Au2CuSn3 (space group C2/m), -3.6% biaxial strain in the (100) plane, other dimensions held | PET-MAD-S 1.6 (machine-learned potential) | strain energy Es: 34.74 meV/atom | direction-averaged in-plane stress σip (positive for tension): -7.954 GPa
zinc-blende indium(III) nitride, at 4.5 GPa | PET-OMAD-S (machine-learned potential) | average volume per atom: 15.1 Å^3/atom [experiment: InN (P63mc) at ambient pressure: volume 15.39 Å³/atom (diffraction)]
SrCaGe (space group Pnma, #62) | PBE | hole effective mass mh* harmonically averaged over directions: 0.396 m0
TiPI (space group P3m1, #156) | vdW-DF2 | E_f: -0.86 eV/atom